How well do first-principles methods describe AlTeI7 (Pc)?

Volume: measured: 45.50 Å³/atom (diffraction) | calculated: r2SCAN+D4 46.51 Å³/atom